Ga8P3NAs4 in R3m, +1.5% biaxial strain in the (0001) plane by MACE-MPA-0 (machine-learned potential) => volume per atom 21.4 Å³/atom
CaHfAg2Sn4 in P4/mmm, no. 123 by PET-OMAD-S (machine-learned potential) => volume per atom 21.7 Å³/atom
hexagonal close-packed zinc metal by PBEsol => volume per atom 14.2 Å³/atom [expt.: volume 15.21 Å³/atom (diffraction)]
nickel diantimonide (NiSb2) in Pnnm, no. 58, (010) plane strained biaxially by +1.6% by PBEsol => volume per atom 21.1 Å³/atom [expt.: unstrained NiSb2 (Pnnm): volume 20.95 Å³/atom (diffraction)]
SnSiO4 in Pmmm, no. 47, P = 5 GPa by PBEsol => volume per atom 9.9 Å³/atom
wurtzite gallium monoarsenide by PBE+D3(BJ) => volume per atom 22.9 Å³/atom [expt.: GaAs (F-43m): volume 22.59 Å³/atom (diffraction)]
Zr3Al3C5 in P63/mmc, -2.4% biaxial strain in the (11-20) plane by PET-OMat-S (machine-learned potential) => volume per atom 11.9 Å³/atom
WMoS2Te2 in P3m1, no. 156, (0001) plane strained biaxially by -2% by PET-OMAD-S+D3(BJ) (machine-learned potential) => volume per atom 18.9 Å³/atom